{"formula": "La2Y2Ge2O", "sg": "I4/mmm", "xc": "r2SCAN", "remark": "without LO-TO splitting", "highest-frequency Γ mode without LO–TO splitting [cm⁻¹]": 431}
{"formula": "C8H4I2O2", "sg": "C2/c", "xc": "rVV10", "lowest zone-center optical phonon frequency (negative if imaginary) [cm⁻¹]": 33.94}
{"formula": "ordered K0.25Na0.75I", "sg": "Cmmm", "xc": "CAM-B3LYP", "calculated Eg (direct) [eV]": 7.381}
{"formula": "PdIn3", "sg": "Pmmn", "case": "on the lattice of PdSn3", "xc": "r2SCAN", "⟨dNN⟩ [angstrom]": 2.785, "mean radius of the first coordination shell around the indium site [angstrom]": 3.146}
{"formula": "HfZr2S2Se4", "sg": "P3m1", "xc": "vdW-DF2", "average electron effective mass [m_0]": 0.67}
{"formula": "URhAl", "sg": "P-62m", "case": "+0.75% uniaxial strain along [0001]", "xc": "PET-OMat-S (machine-learned potential)", "cell volume per atom [Å³ per atom]": 19, "lab value": "unstrained URhAl (P-62m): volume = 18.79 Å³/atom (diffraction)"}
{"formula": "L12 TiNi3", "xc": "r2SCAN", "density [g/cm³]": 8.145, "⟨dNN⟩ [angstrom]": 2.527, "lattice constant a [angstrom]": 3.574, "shortest interatomic distance involving Ni [angstrom]": 2.527}
{"formula": "Ti2CN", "sg": "P3m1", "xc": "TPSS", "remark": "doubtful: it includes the strain energy of another functional's geometry", "E_rel (reference: P-3m1 ordering, 33% unlike pairs) [meV/atom]": 6.682}
{"formula": "Cu8Ge", "sg": "I4/mmm", "xc": "AM05", "electronic density of states near the Fermi level (within about 0.2 eV) [states/eV per atom]": 0.263}
{"formula": "BaGa2B2O7", "sg": "Cmcm", "case": "-3% biaxial strain in the (001) plane", "xc": "HSE06", "calculated band gap [eV]": 6.0}
{"formula": "ZnSe", "sg": "P63mc", "case": "-2.4% uniaxial strain along [11-20]", "xc": "r2SCAN", "calculated band gap [eV]": 1.8, "lab value": "unstrained ZnSe (zincblende, F-43m): band gap = 2.7 eV (298 K)"}
{"formula": "hexagonal Gd2O3", "sg": "P-3m1", "case": "+1.6% biaxial strain in the (11-20) plane", "xc": "HSE06", "maximum atom-resolved spin moment [μ_B]": 6.845}